DFT results

Within DFT-r2SCAN, the (0001) face of rhombohedral Li4LaP2 (lithium lanthanum phosphide) (R-3m, No. 166) is found to have an E_vac − EF of 1.98 eV.
The (10-10) face of NiAs-type TiAs was studied in r2SCAN+rVV10, where its E_vac − EF equals 4.75 eV.
Within DFT-r2SCAN, the (0 1 0) face of monoclinic Ti8O13 (titanium oxide) (C2/m, No. 12) is found to have an E_vac − EF of 3.31 eV.
Within DFT-r2SCAN, the (10-10) face of hexagonal Ti7Ni3 intermetallic (P6_3mc, No. 186) (nonmagnetic calculation) is found to have an E_vac − EF of 3.90 eV.
Within DFT-PBEsol, the (1 1 0) face of D03 Fe3Ga is found to have an E_vac − EF of 4.84 eV.
Within DFT-r2SCAN, the (2 1 1) face of cubic La12Ni6Ga intermetallic (Im-3, No. 204) (nonmagnetic calculation) is found to have an E_vac − EF of 2.69 eV.
As measured, the (110) surface of NiAl (Pm-3m) has a work function of 4.81 eV (CsCl structure (B2), (110) face, photoemission low-energy cutoff). Within DFT-r2SCAN, the (110) surface of B2 NiAl (Pm-3m) (no spin) is found to have an E_vac − EF of 4.84 eV.
Within DFT-r2SCAN, the (30-31) face of hexagonal TaAu2 intermetallic (P6/mmm, No. 191) is found to have an E_vac − EF of 4.75 eV.